Computed values

compound; space group; system; functional; remark; result; lab value
YCu2Sb2S2O4; I4/mmm, #139; neutral missing copper atom, 44-atom simulation cell, with respect to the elemental phases; r2SCAN+D3(BJ)-ATM+SOC; doubtful: it includes the strain energy of another functional's geometry; energy of formation 1.0 eV; -
MoP; -; (110) film, about 8 Å thick, with As for the outermost P; r2SCAN meta-GGA; -; electron work function 4.4 eV; -
ordered NbAs0.25P0.75; Pm, #6; neutral missing niobium atom (site 6 of 8), 32-atom simulation cell, with respect to the elemental phases; r2SCAN+D3(BJ); -; energy of formation 4.7 eV; -
Ta3W2N5; Amm2, #38; neutral tantalum-on-tungsten antisite defect (site 1 of 2), 50-atom supercell; r2SCAN meta-GGA; -; N(E) within ~0.4 eV of E_F 0.320 states/eV per atom; -
(001)-oriented Ca2LaSbO6 surface; P21/c, #14; 12.3 Å slab; GGA-PBEsol; doubtful: the cells may differ in a second way, such as a distortion that only some of them made, so their differences needn't come from the stated change; ionization potential (IP) 4.3 eV; -
Zr4MnRh3; P4/mmm, #123; -; r2SCAN+SOC; -; N(E) within ~0.4 eV of E_F 0.692 states/eV per atom; -
Ga4Al2N3P3; P2, #3; silicon on the phosphorus site (next to 4 Ga), 1 of 6 replaced; HSE06 hybrid DFT; doubtful: it includes the strain energy of another functional's geometry; substitution energy 2.4 eV; -
YIn5O9; Cm, #8; -; r2SCAN meta-GGA; -; formation energy per atom -2.1 eV/atom; -
La2IrRhAu; Pm, #6; -; MACE-MPA-0 (machine-learned potential); -; B_0 84 GPa; -
ordered HgSn0.5Si0.5As2; I-4, #82; lithium on the mercury site (site 2 of 2), 1 of 8 replaced; r2SCAN meta-GGA; -; "cell parameter a 6.002 Å; lattice parameter c 11.49 Å; mean dopant-site bond length (CN = 4) 2.521 Å; ΔV_atom/V_atom -1.441 %"; -
MnP-type NiSi; -; -; PET-OMat-S (machine-learned potential); -; B_0 164 GPa; bulk modulus = 165 GPa (powder, 300 K, synchrotron X-ray diffraction in a diamond anvil cell)
Ta2Re3W2; Cm, #8; -; vdW-DF-cx; -; N(E) within ~0.4 eV of E_F 0.610 states/eV per atom; -
FePd9Ag2; P4/mmm, #123; neutral missing palladium atom (site 2 of 4), 24-atom supercell; r2SCAN meta-GGA; -; "mean radial shift ⟨Δr⟩ of the defect's first neighbours (negative if inward) -0.031 Å; largest atomic shift in the host crystal 0.092 Å"; -
TiCo2Ga3; Cmcm, #63; -; r2SCAN meta-GGA; doubtful: the average over energy may be far from the value at the Fermi level itself, and can even change the other way; N(E) within ~0.4 eV of E_F 0.687 states/eV per atom; -
Sc4InAlN6; P3m1, #156; mercury on the indium site, 1 of 4 replaced; GGA-PBEsol; -; substitution energy 3.3 eV; -
NaLa2TlTe4; P2/m, #10; neutral interstitial lanthanum, 32-atom simulation cell, with respect to the elemental phases; HSE06 hybrid DFT; doubtful: it includes the strain energy of another functional's geometry; energy of formation 0.4 eV; -
Pt2AuTe3; P-3m1, #164; -; r2SCAN+SOC; -; N(E) within ~0.4 eV of E_F 0.380 states/eV per atom; -
Ra2ZrSnO6; Fm-3m; -; HSE06 hybrid DFT; -; "computed widest DOS gap near the Fermi level E_F 5.566 eV; computed energy of the lowest unoccupied state relative to the highest occupied state 5.566 eV"; -
Ti2Mn3Si; P63/mmc; (10-10) surface, 4.1 Å film; r2SCAN meta-GGA; doubtful; "N(E) within ~0.2 eV of E_F 0.708 states/eV per atom; near-E_F spin polarization -27.56 %; largest atomic spin magnetic moment 3.817 Bohr magnetons"; -
CrMo2Au12; I4/m, #87; -; PET-OMat-S (machine-learned potential); -; formation energy per atom 0.1 eV/atom; -
(001)-oriented Ti2TaMo6 surface; C2/m, #12; 8.2 Å slab; HISS; -; computed band gap 0.0 eV; -
Sr2Au4ZnGe3; P-4m2; neutral Au vacancy (site 3 of 3), 30-atom cell; GGA-PBEsol; -; N(E) within ~0.4 eV of E_F 0.409 states/eV per atom; -
(11-20)-oriented WTiSi2C4 surface; P3m1, #156; 6.3 Å slab; r2SCAN meta-GGA; -; "mean NN distance 1.874 Å; height difference between the highest and lowest nuclei in the film 4.968 Å; shortest nearest-neighbor distance 1.770 Å"; -
ordered GaAs0.6Sb0.4; I-4m2, #119; -; GGA-PBEsol; doubtful: it includes the strain energy of another functional's geometry; formation energy per atom -0.2 eV/atom; -